Simulation summary

| Crystal | Symmetry | Case | Theory | Atomic volume [A^3/atom] | experimental value |
|---|---|---|---|---|---|
| Ca1 Hg7 S16 Zn8 | No. 1 | - | r²SCANh | 22.8 | - |
| Na3CuI4 | Pmn21 | - | r²SCAN | 39.5 | - |
| chalcopyrite LiGaTe2 | I-42d | - | r²SCAN | 30.1 | - |
| O1 Y3 Zr1 | No. 221 | nonmagnetic calculation | r²SCAN+rVV10 | 22.5 | - |
| Ag1 Ba2 Br2 O2 | No. 139 | - | r²SCAN+rVV10 | 22.6 | - |
| CsAsSe3 | P21 | - | r²SCAN | 35.0 | - |
| Ge3 In1 Sr2 | No. 156 | - | r²SCAN | 27.2 | - |
| scheelite-type calcium selenate | - | - | optB86b-vdW | 12.5 | - |
| Er2 I2 Pb1 | No. 166 | - | HSE06+D3 | 32.7 | - |
| Ge1 Ir1 | No. 62 | - | r²SCAN | 15.7 | volume = 15.37 Å³/atom (diffraction) |
| As1 O56 V15 Zr8 | No. 146 | - | r²SCAN | 17.5 | - |
| B1 Sb1 Si2 | No. 122 | - | r²SCAN | 18.5 | - |
| Ba8 Ca7 Mo8 O48 Sr8 Zn1 | No. 216 | - | r²SCAN | 14.2 | - |
| Zr32C31 | Pm-3m | - | r²SCAN | 13.3 | - |
| Mn3 Rb2 S4 | No. 72 | - | r²SCAN+rVV10 | 24.0 | - |
| Ge3 Li2 Zn1 | No. 156 | - | r²SCAN | 17.0 | - |